First-principles data

BaCdAu$_2$Zn (No. 22)
functional: PBEsol
a: 6.174 angstrom
b-axis length: 6.222 angstrom
c lattice constant: 12.25 angstrom
density ρ: 10.01 g/cc
average nearest-neighbor distance ⟨d$_{NN}$⟩: 2.875 angstrom
Cd–neighbour distance averaged over the 4 closest atoms: 2.746 angstrom

Y$_2$Rh$_3$Ge (No. 166)
functional: r2SCAN
a: 5.571 angstrom
c lattice constant: 11.82 angstrom
density ρ: 8.768 g/cc
average nearest-neighbor distance ⟨d$_{NN}$⟩: 2.661 angstrom
measured: a = 5.552, c = 11.82 Å (X-ray diffraction)